Computed values

When Rb₂CaHfSe₄ [C2/m, No. 12] (uniaxial strain ∥ [100]: +3.6%, transverse dimensions constant) is calculated with GGA-PBE, the strain energy Es is 6.902 meV per atom and the uniaxial stress (tension positive) is 2.092 GPa.
We ran GGA-PBE on KLaTi2O6 [Amm2] (at 4 GPa) and found that its lattice parameter along the a axis is 7.834 Å, its b-axis lattice constant is 5.521 Å, its c-axis lattice parameter is 5.521 Å, its ρ_calc is 5.142 g/cm3 and its average nearest-neighbor distance ⟨dNN⟩ is 2.087 Å.
When thallium pyrovanadate [P3̄m1, No. 164] (under uniaxial strain of +1% in the [11̄00] direction) is calculated with PET-MAD-S 1.6 (machine-learned potential), the mean atomic volume is 18.4 A^3/atom. When unstrained Tl4V2O7 (P-3m1) is measured, the volume is 18.17 Å³/atom (293 K, diffraction).
When HfZrN2 [P-6m2] (-1.5% biaxial strain in the (11-20) plane) is calculated with GGA-PBE (remark: doubtful), the mean magnitude of the group velocity on the Fermi surface is 4.713 10⁵ m/s.
We ran MACE-MPA-0 (machine-learned potential) on Ga₄Al₂P₅Sb [Cm, No. 8] and found that its heat of formation is -0.41 eV/atom.
When zinc-blende gallium(III) arsenide [F4̄3m, No. 216] is calculated with GGA-PBEsol, the Voigt–Reuss–Hill shear modulus is 43.24 GPa, the VRH-averaged elastic modulus E is 107.5 GPa, the elastic modulus C11 is 109.7 GPa, the elastic modulus C12 is 49.57 GPa and the elastic modulus C44 is 55.18 GPa. In experiments on it, the shear modulus is 46.6 GPa, the Young's modulus is 116 GPa, the C11 is 120 GPa (zincblende), the C12 is 53.72 GPa (β-ZnS type, single crystal, 298 K) and the C44 is 59.4 GPa (zinc blende).
When Ti₂Mn₂GaC₃ [P6₃/mmc, No. 194] is calculated with GGA-PBE, the net spin moment is 0.42 μ_B/atom.
We ran r²SCAN on silver plumbite [C2/c, No. 15] (remark: doubtful) and found that its reciprocal of the direction-averaged inverse hole effective mass is 1.030 m0.
We ran GGA-PBEsol on Zr₃VC₄ [Pm3̄m, No. 221] ((110) plane strained biaxially by -2%) and found that its electronic DOS in a window of about ±0.2 eV centered on the Fermi energy is 0.331 states/eV per atom, its strain energy Es is 16.69 meV per atom and its mean in-plane stress (negative in compression) is -11.41 GPa.
We ran GGA-PBE on Co₇GeSi [P3m1, No. 156] (3 GPa) and found that its theoretical bandgap is 0.00 eV.
We ran PBE0 on ScPb2SbO6 [I4/mmm] and found that its theoretical bandgap is 4.59 eV.
We ran DFT-LDA on ZrMoN₂ [P3̄m1, No. 164] (+3% (112̄0) biaxial strain, out-of-plane dimension fixed) (remark: doubtful) and found that its mean magnitude of the group velocity on the Fermi surface is 3.332 10⁵ m/s.
When Na₂MnCl₄ [Pbam, No. 55] (in the ferromagnetic phase) is calculated with RPBE, the heat of formation is -1.65 eV/atom.
We ran r²SCAN on TiVGe₂Si₂ [C2, No. 5] and found that its mean atomic volume is 14.2 A^3/atom.
We ran PET-OMat-S (machine-learned potential) on In₃Bi [Fm3̄m, No. 225] (lattice parameters set to Li₃Bi values) and found that its lowest zone-center optical phonon frequency (negative if imaginary) is 144.3 cm-1.
We ran GGA-PBE on Sn4Se3S [Pm-3m] (+2.4% biaxial strain in the (111) plane) and found that its lattice parameter along the a axis is 6.058 Å, its ρ_calc is 5.564 g/cm3, its average nearest-neighbor distance ⟨dNN⟩ is 3.029 Å, its shortest S nearest-neighbour distance is 3.029 Å, its maximum first-shell bond length around sulfur is 3.029 Å and its (111) out-of-plane strain is -2.249 %.